DFT results

[MACE-MPA-0 (machine-learned potential)] Ir2PdGa3 in P4/mmm, no. 123, sheared by +1.5% between the [100] and [001] axes (remark: without LO-TO splitting): top zone-centre optical mode = 208 1/cm
[rSCAN] Y2GaSi in Pm, no. 6: N(E) within ~0.4 eV of E_F = 0.594 states/eV per atom
[DFT-PBEsol] LaScGa2 in P4/mmm, no. 123: N(E) within ~0.2 eV of E_F = 0.596 states/eV per atom, avg. Fermi velocity v_F = 3.734 10⁵ m/s, Voigt–Reuss–Hill shear modulus = 35.58 GPa, aggregate Young's modulus Y (VRH) = 91.37 GPa, elastic constant C11 = 87.27 GPa, elastic constant C12 = 64.61 GPa
[BEEF-vdW] LaNaOTe in P4/nmm, no. 129: lowest zone-centre optic mode frequency (negative when imaginary) = 63.38 1/cm
[DFT-HSE06] hafnon (HfSiO4) (remark: without LO-TO splitting): top zone-centre optical mode = 1030 1/cm [measured: highest zone-centre phonon 1022 cm⁻¹ (powder, Raman spectroscopy)]
[PBEsol+SOC] MgSc3Ru2 in P4/mmm (remark: doubtful): N(E) within ~0.2 eV of E_F = 0.658 states/eV per atom
[DFT-r2SCAN] AuAg3 in I4/mmm: V/N = 17.3 A^3/atom
[r2SCAN+rVV10] Y3AlGeO8 in Cm, no. 8: enthalpy of formation = -3.09 eV/atom
[DFT-PBEsol] KBrCl2 in R-3m, no. 166: mean clamped-ion dielectric constant = 2.625, directionally averaged long-wavelength refractive index = 1.620, signed birefringence (n_ε − n_ω) = 0.569
[SevenNet-0 (machine-learned potential)] Ru2NiAl3 in P-3m1, no. 164, +3% (0001) biaxial strain (remark: without LO-TO splitting): top zone-centre optical mode = 289 1/cm
[r2SCAN+D4] Si3C2 in Cm, no. 8, (001) plane strained biaxially by +1.6%, remaining dimensions unchanged: N(E) within ~0.2 eV of E_F = 0.143 states/eV per atom
[SOGGA] TaWCr2 in Fm-3m: enthalpy of formation = -0.02 eV/atom
[PBEsol+DMFT] HfTiCN in P-6m2, no. 187: theoretical E_g = 0.00 eV
[r2SCAN+rVV10] ordered Ti2Ge0.5Si0.5 in I422, no. 97: N(E) within ~0.2 eV of E_F = 0.445 states/eV per atom
[DFT-HSE06] Ba2TiNbO6 in Fm-3m, no. 225, at 4 gigapascals: theoretical E_g = 0.00 eV
[r2SCAN+D3(BJ)] Zr3S4Te2 in P3m1, no. 156, -2% (0001) biaxial strain: V/N = 24.6 A^3/atom
[rVV10] NbMoSSe3 in P3m1: V/N = 21.4 A^3/atom
[vdW-DF2] GaTaO4 in Cmmm, no. 65, +1% [010] uniaxial strain: theoretical lowest direct bandgap = 1.876 eV
[DFT-r2SCAN] ScTi3Ag4 in I4mm, on the lattice of Zr3ScAg4: N(E) within ~0.2 eV of E_F = 0.761 states/eV per atom
[DFT (LDA)] Zn2NiCu in P4/mmm, no. 123 (remark: doubtful: it includes the strain energy of another functional's geometry): enthalpy of formation = -0.19 eV/atom
[DFT-r2SCAN] Al6N4PAs in P3m1: enthalpy of formation = -0.95 eV/atom
[DFT-r2SCAN] Pb3ZnS3Te in Pm: average electron effective mass = 0.59 m_0
[DFT-PBEsol] RbAg2Cl3 in Immm, no. 71: B_0 = 28 GPa
[PET-OMAD-S (machine-learned potential)] MgCdZn4S6 in P3m1, no. 156: V/N = 20.6 A^3/atom
[DFT-HSE06] LuIr in P63/mmc, -2.4% uniaxial strain along [0001]: theoretical E_g = 0.00 eV
[PET-OMat-S (machine-learned potential)] LaCu2HgSi in I4mm, no. 107: enthalpy of formation = -0.35 eV/atom
[RS-DDH+SOC] Cs4GaI5 in I4, no. 79: theoretical lowest direct bandgap = 5.284 eV
[DFT-r2SCAN] BeZnSe2 in R3m, no. 160: mean clamped-ion dielectric constant = 5.955, directionally averaged long-wavelength refractive index = 2.440, signed birefringence (n_ε − n_ω) = 0.028
[DFT (LDA)] NaLi2P in R3m, no. 160: enthalpy of formation = -0.56 eV/atom
[DFT-r2SCAN] LiAgSe in Cmme (remark: doubtful): average electron effective mass = 0.32 m_0
[DFT-r2SCAN] Ba2AuSb in Fm-3m, +1.5% biaxial strain in the (001) plane: theoretical density = 6.824 g/cm^3, average nearest-neighbor distance = 3.606 Å, shortest Ba–neighbor distance in the first coordination shell = 3.606 Å, largest Ba–ligand distance in the first coordination shell = 3.606 Å, perpendicular strain ε_⊥ along the (001) normal = -0.720 %
[OFR2] ordered ZnS0.4Se0.6 in Imm2, no. 44, uniaxial strain ∥ [010]: +2.4%, transverse dimensions constant: theoretical lowest direct bandgap = 1.504 eV [measured: ZnS0.4Se0.6 (alloy, F-43m): band gap 2.83 eV (film, optical transmittance)]